Formula; Symmetry; Case; Method; Calculated band-gap energy [eV]; measured
rhombohedral LaCuSeTe; R3̄m, #166; -; HSE06; 1.50; -
cubic Ba₂CaWO₆; Fm3̄m, #225; -; HSEsol; 4.30; Ba2CaWO6 (I4/m): band gap = 3.6 eV (powder, diffuse reflectance)
VCoGe; P63/mmc; -; HSE06; 0.00; -
rhombohedral PbHg₄SeTe₄; R3m, #160; in the unit cell of CdHg₄SeTe₄; HSE06; 0.29; -
TiAgB; Cmcm; -1.2% biaxial strain in the (100) plane; PBEsol; 0.00; -
MnCo2Pd; P4mm; -; PBEsol+SOC; 0.00; -
Sc3In2GaN6; Amm2; -; HSE06; 1.98; -
tetragonal Ba₂IrO₄; I4/mmm, #139; +1.2% [100]/[001] shear strain; optB88-vdW; 0.00; Ba2IrO4 (I4/mmm): band gap = 0.11 eV (film, 295 K, optical absorption edge)
orthorhombic HfNb₃N₄; Pmm2, #25; -; PBEsol; 0.00; -
L12 Ni3Ge; Pm-3m; -; MS-PBEl; 0.00; -
trigonal Ge₅Si₇; P3m1, #156; -; LDA; 0.42; -
Na2AgAuSe2; P-6m2; -; TM; 0.00; -
Ga4BAs3Sb2; R3m; -; WC; 0.00; -
orthorhombic Ti₃W₅; Pmm2, #25; -; HSE06; 0.00; -
orthorhombic ZnCuAl; Ama2, #40; in the unit cell of AuCuAl; HSE06; 0.00; -
trigonal MnHgS₂; P3m1, #156; -; HISS; 1.55; -
tetragonal Ta₃In; P4/mmm, #123; -2.4% isotropic strain within the (100) plane; MS2; 0.00; -
ullmannite-type IrBiSe; -; -; DD-PBE0+SOC; 0.61; -
cubic ZrPtGe; F4̄3m, #216; -; HSE06; 1.59; -
orthorhombic HgBr₂; Cmc2₁, #36; -; HISS; 3.91; band gap = 3.5 eV (end member of Hg(BrxI1-x)2)
trigonal Hf₂SiN₄; P3̄m1, #164; in the unit cell of Hf₂CN₄; M11-L; 0.00; -
AgBS2; I-42d; -3% biaxial strain in the (001) plane, other dimensions held; MGGAC; 2.42; -
triclinic ordered Al₀.₇₅In₀.₂₅P₀.₅As₀.₂₅Sb₀.₂₅; P1, #1; -; evGW0@r²SCAN; 1.94; -
tetragonal Sr₂BeN₂; I4/mmm, #139; -; PBE0-1/3; 3.10; -